[PBEsol] HfN in No. 194: density of states N(E) averaged over approximately EF ± 0.2 eV = 0.266 states/eV per atom, mean Fermi velocity ⟨vF⟩ = 6.531 10⁵ m/s
[HSE06@PBE] NaKCl2(11-20) in No. 166, 10.6 Å film: calculated energy band gap = 5.57 eV
[WC] Cu2Zn in No. 63: density of states N(E) averaged over approximately EF ± 0.2 eV = 0.260 states/eV per atom
[LDA] Cr2Al, (110)-oriented film, about 8 Å thick, with Mg for the outermost Al: electron work function = 4.22 eV
[PBEsol] MoGe2 in Pnma, (100) surface, 6.3 Å film: mean distance to the closest neighbouring atom = 2.566 Å, film thickness t from the outermost nuclear positions = 5.343 Å, shortest interatomic distance d_min = 2.549 Å
[r2SCAN+D4] Sb2SeTe2 in R3m, sheet, 1 layer (remark: doubtful): electron affinity (EA) = 4.10 eV
[PBEsol] Cu4BiSb3S8 in No. 6: average distance from Bi to its 3 nearest neighbors = 2.629 Å, average distance from Sb to its 3 nearest neighbors = 2.558 Å
[PBE] AlSb(110) in No. 216, 4.4 Å film: ionization potential (IP) = 5.14 eV [observed: ionisation energy = 5.22 eV ((110) face)]
[HSE06] Ge2SiH, two-dimensional crystal, with F for the outermost H: calculated smallest direct gap = 1.399 eV
[r2SCAN] Mg5Cd in No. 189: density of states N(E) averaged over approximately EF ± 0.4 eV = 0.309 states/eV per atom, ΔH_mix from the P63/mmc end members Cd and Mg = -44.09 meV/atom
[HSE06] rock-salt BaTe(110), 5.0 Å film: calculated smallest direct gap = 3.145 eV
[PBEsol] Ga3AlPAs3 in R3m, (11-20) surface, 7.9 Å film: mean distance to the closest neighbouring atom = 2.399 Å, film thickness t from the outermost nuclear positions = 6.583 Å, shortest interatomic distance d_min = 2.325 Å
[PBE+D3(BJ)] LaSbTe in No. 129: calculated energy band gap = 0.00 eV
[PBE] BaCdSbF in P4/nmm, (100) surface, 9.3 Å film: calculated smallest direct gap = 0.812 eV
[r2SCAN] Hf2ZrTiS8, neutral V_S (next to 2 Hf and 1 Ti) in a sheet, 36-atom cell, from the pure elements (remark: doubtful: it includes the strain energy of another functional's geometry): energy of formation = 3.07 eV
[LDA] Sn, (111)-oriented film, about 8 Å thick: calculated energy band gap = 0.00 eV